DFT results

alpha-O3SiSr (space group C2/c) / HSE06 hybrid DFT / theoretical direct gap E_g^dir 6.48 eV / theoretical band gap with SOC 6.42 eV
(100) BGaO4Pb surface (space group Pnma) / r2SCAN meta-GGA / surface energy per unit area 0.88 J/m2
wurtzite GaAs (space group P63mc) / QSGW with the vertex / vertex-corrected QSGW direct band gap 1.57 eV / fundamental gap from vertex-corrected quasiparticle self-consistent GW 1.57 eV [measured: GaAs (F-43m): band gap 1.42 eV (300 K, bulk); GaAs (phase not stated): band gap 1.43 eV (low-temperature grown)]
Au2TiAl (space group Fm-3m) / OFR2 / theoretical bandgap 0.00 eV
scandium iridium boride ScIr2B2 (space group I4/mmm), (105) surface plane / r2SCAN meta-GGA / surface energy per unit area 2.09 J/m2
scandium aluminum nitride ScAl3N4 (space group Cm) / r2SCAN, under hydrostatic pressure / bulk modulus from hydrostatic compression 186 GPa
hafnium molybdenum antimonide HfMoSb4 (space group Cm) / r2SCAN+rVV10 / average volume per atom 22.8 Å³ per atom
BC4LiN4 (space group P-43m) / HSE06 hybrid DFT / theoretical direct gap E_g^dir 8.19 eV / ρ_calc 1.21 g cm⁻³ / energy above the convex hull of competing phases 448 meV atom⁻¹ [measured: density 1.228 g/cm³ (cubic, calculated from X-ray cell)]
As2In2ORb2 (space group C2/m) / r2SCAN+rVV10 / shear modulus of elasticity 20 GPa / Young's modulus 50 GPa
(110) intermetallic LiAu2Cd surface (space group I-4m2) / r2SCAN meta-GGA / surface energy per unit area 0.89 J/m2
lead telluride PbTe2 (space group I4/mcm), (101) surface plane / r2SCAN+rVV10 / surface energy per unit area 0.39 J/m2
(110) cubic AsB surface (space group F-43m) / DFT (PBEsol) / surface energy per unit area 1.69 J/m2
AlCuSTe (space group I212121) / r2SCAN+rVV10 / net magnetic moment μ 0.00 μ_B/atom
calcite-type BGaO3 (space group R-3c) / r2SCAN, at 300 K with vibrations / V(300 K) from r2SCAN with phonon contributions 8.67 Å³ per atom [measured: volume 8.53 Å³/atom (100 K, diffraction)]
O8Si2V3 (space group P21/c) / HSE06 hybrid DFT / net magnetic moment μ 0.00 μ_B/atom
rubidium magnesium hydride Rb2Mg3H8 (space group R-3m) / r2SCAN meta-GGA / bulk elastic modulus 26 GPa